Computed values

PBEsol gives rock salt ScP a crystallographic density Dx of 3.487 g/cm³, a mean NN distance of 2.625 angstrom, a unit-cell parameter a of 5.249 angstrom and an average of the 6 shortest interatomic distances from the Sc site of 2.625 angstrom. As measured, it has a density of 3.28 g/cm³ (X-ray) and a = 5.312 Å (diffraction). r2SCAN predicts that Al5P2AsSb2 [I-4m2] has a crystallographic density Dx of 3.521 g/cm³, a mean NN distance of 2.486 angstrom, a unit-cell parameter a of 4.099 angstrom, a c-axis length of 28.93 angstrom and an average of the 4 shortest interatomic distances from the Al site of 2.512 angstrom. PBEsol predicts that Fe14AlGa [Cmmm] has a crystallographic density Dx of 8.171 g/cm³, a mean NN distance of 2.417 angstrom, a unit-cell parameter a of 5.714 angstrom, a unit cell dimension b of 7.904 angstrom, a c-axis length of 7.907 angstrom and an average of the 8 shortest interatomic distances from the Ga site of 2.459 angstrom. r2SCAN predicts that Mg2Hg5S5Se2 [Cm, monoclinic] has a crystallographic density Dx of 6.252 g/cm³, a mean NN distance of 2.527 angstrom, a unit-cell parameter a of 13.86 angstrom, a unit cell dimension b of 4.203 angstrom, a c-axis length of 12.54 angstrom and a β (conventional cell) of 95.31 °. r²SCAN+rVV10 gives TiSnPtSe6 [Cm, monoclinic] a crystallographic density Dx of 6.556 g/cm³, a mean NN distance of 2.547 angstrom, a unit-cell parameter a of 13.97 angstrom, a unit cell dimension b of 3.706 angstrom, a c-axis length of 8.508 angstrom and a β (conventional cell) of 106.1 °. r²SCAN+D3(BJ) gives HAlS2 [Pmn2_1, orthorhombic] a crystallographic density Dx of 2.390 g/cm³, a mean NN distance of 1.872 angstrom, a unit-cell parameter a of 3.450 angstrom, a unit cell dimension b of 7.674 angstrom, a c-axis length of 4.834 angstrom and an average of the 6 shortest interatomic distances from the Al site of 2.411 angstrom. PBEsol gives LaMnTiSn2 [I-4m2, tetragonal] (remark: doubtful) a crystallographic density Dx of 7.019 g/cm³, a mean NN distance of 2.834 angstrom, a unit-cell parameter a of 4.293 angstrom, a c-axis length of 12.30 angstrom and an average of the 5 shortest interatomic distances from the Sn site of 2.735 angstrom. r2SCAN predicts that MoW6Al [R-3m, rhombohedral] has a crystallographic density Dx of 16.21 g/cm³, a mean NN distance of 2.703 angstrom, a unit-cell parameter a of 4.465 angstrom, a c-axis length of 21.83 angstrom and an average of the 8 shortest interatomic distances from the Mo site of 2.711 angstrom. HSE06 predicts that ordered SrTe0.25Se0.75 [P4/mmm, tetragonal] has a crystallographic density Dx of 4.549 g/cm³, a mean NN distance of 3.135 angstrom, a unit-cell parameter a of 4.523 angstrom, a c-axis length of 12.76 angstrom and an average of the 6 shortest interatomic distances from the Te site of 3.231 angstrom. r2SCAN gives Li3MgTl4 [P-4m2] a crystallographic density Dx of 7.793 g/cm³, a mean NN distance of 3.020 angstrom, a unit-cell parameter a of 5.509 angstrom, a c-axis length of 6.057 angstrom and an average of the 10 shortest interatomic distances from the Tl site of 3.120 angstrom. r2SCAN predicts that AuGaTe2 [I-42d] has a crystallographic density Dx of 7.215 g/cm³, a mean NN distance of 2.675 angstrom, a unit-cell parameter a of 6.256 angstrom, a c-axis length of 12.28 angstrom and an average of the 4 shortest interatomic distances from the Au site of 2.727 angstrom. r2SCAN gives AlNb2Mo [Fm-3m, cubic] a crystallographic density Dx of 7.644 g/cm³, a mean NN distance of 2.793 angstrom, a unit-cell parameter a of 6.450 angstrom and a minimum Mo–neighbor distance d_min of 2.793 angstrom. PBEsol predicts that Rb2SrF2I2 [I4/mmm, tetragonal] has a crystallographic density Dx of 4.197 g/cm³, a mean NN distance of 2.911 angstrom, a unit-cell parameter a of 4.845 angstrom, a c-axis length of 18.55 angstrom and an average of the 4 shortest interatomic distances from the Sr site of 2.423 angstrom. rVV10 predicts that alpha-O [C2/m] (started as C2/c) has a crystallographic density Dx of 1.574 g/cm³, a β (conventional cell) of 113.2 ° and a minimum O–neighbor distance d_min of 1.228 angstrom. Experimentally, O (C2/m) has a density of 1.53 g/cm³ (α, crystallographic). PBEsol predicts that NbMn2Ga [Fm-3m, cubic] (spins alternating (001) planes) has a crystallographic density Dx of 8.828 g/cm³ and a mean NN distance of 2.553 angstrom. PBEsol gives Pb2HgSn3S6 [C2/m] a crystallographic density Dx of 6.632 g/cm³, a mean NN distance of 2.692 angstrom, a unit-cell parameter a of 17.69 angstrom, a unit cell dimension b of 4.127 angstrom, a c-axis length of 8.290 angstrom and a β (conventional cell) of 105.7 °.